Task: estimate the MACE-MPA-0 (machine-learned potential) result for ScCuS₂ (space group P3m1).
Answer: V/N 18.4 Å3/atom
When ScCuS2 (P3m1) is measured, the volume is 18.40 Å³/atom (diffraction).

Task: estimate the PET-OMAD-S (machine-learned potential) result for Ta₃As₂P (space group Cmcm).
Answer: V/N 16.6 Å3/atom

Q: What does r2SCAN give for Ca₃MgSe₄ (space group Pm3̄m)?
A: The V/N is 25.0 Å3/atom.

Q: What does PET-OMat-S (machine-learned potential) give for L12 Ni3Mn (space group Pm-3m)?
A: The V/N is 11.2 Å3/atom.
In experiments on it, the volume is 11.60 Å³/atom (diffraction).

Q: What does PET-OMAD-S (machine-learned potential) give for ordered Ba₀.₅Ca₀.₅Si₂ (space group C222₁)?
A: The V/N is 22.9 Å3/atom.

Q: What does WC give for Re (space group P6₃/mmc)?
A: The V/N is 14.6 Å3/atom.

Task: estimate the r2SCAN result for ordered Hf₀.₅Ti₀.₅Ge₀.₅Si₁.₅ (space group C2).
Answer: V/N 15.5 Å3/atom

Task: estimate the PBEsol result for ordered Zr₀.₅Hf₀.₅O₂ (space group P2/c).
Answer: V/N 14.0 Å3/atom